* tetragonal Ga₂Zn [P4/mmm]: DFT-PBE net magnetization 0.0 μB per atom
* rhombohedral potassium antimony hexafluoride [R3̄]: r2SCAN+rVV10 calculated E_g (direct) 6.20 eV
* RbSbClF3 [I-42m]: DFT-r2SCAN E_form -2.4 eV atom⁻¹
* hexagonal aluminium oxide hydroxide [P6₃mc]: r2SCAN+D4 average volume per atom 8 Å^3/atom; vs measured: AlO(OH) (Pnma): volume 7.38 Å³/atom (diffraction)
* ZrNiSiH [P-6m2]: DFT-PBEsol phonon-limited resistivity along the most conductive direction at room temperature 26.40 μΩ·cm, resistivity anisotropy ρ_max/ρ_min 1.51, electron-phonon resistivity at 77 K in the Ziman approximation 4.78 μΩ·cm, phonon-limited TCR at room temperature 0.40 % per K, electron momentum relaxation time at room temperature (Drude model) 6.5 fs, Drude plasma frequency ω_p from PBEsol 4.72 eV
* tetragonal CaRa₂Si [P4/nmm]: DFT-r2SCAN ρ 4.91 g cm⁻³, decomposition energy (negative if stable) 43 meV per atom, atomization energy per atom 2.72 eV atom⁻¹, density of states at the Fermi level 0.51 per eV per atom
* ZnGeAsP [Pmc21]: DFT-HSE06 average volume per atom 21 Å^3/atom
* orthorhombic Cs₂Pd₃Se₄ [Fmmm]: r2SCAN+rVV10 average volume per atom 28 Å^3/atom
* rhombohedral CdP₂S₆Zn [R3]: r2SCAN+rVV10 net magnetization 0.0 μB per atom
* hexagonal BaHgPd [P6₃/mmc]: DFT-r2SCAN average volume per atom 29 Å^3/atom
* monoclinic double perovskite CrO₆SbSr₂ [C2/m]: r2SCAN+U average electron effective mass 0.73 m_e
* tetragonal plumbous oxide [P4/nmm]: DFT-HSE06 calculated E_g (direct) 2.82 eV, calculated band gap with SOC 2.54 eV, ρ 8.32 g cm⁻³, decomposition energy (negative if stable) -172 meV per atom; vs measured: smallest direct gap 2.84 eV (300 K, optical absorption), band gap 1.9 eV (tetragonal alpha-PbO, optical measurement), density 9.14 g/cm³ (litharge, tetragonal, specific gravity)
* CsLaS2 [R-3m]: DD-r2SCANH with spin-orbit coupling calculated band-gap energy 4.0 eV
* PaO2(IO3) [Pna21]: DFT-r2SCAN static dielectric constant ε_0 13
* LiNbO3-type FeInO₃: r2SCAN+U E_form -1.8 eV atom⁻¹
* rhombohedral potassium metaniobate [R3̄]: DFT-HSE06 static dielectric constant ε_0 12; vs measured: KNbO3 (Amm2): static permittivity 700 (293 K, approximate value)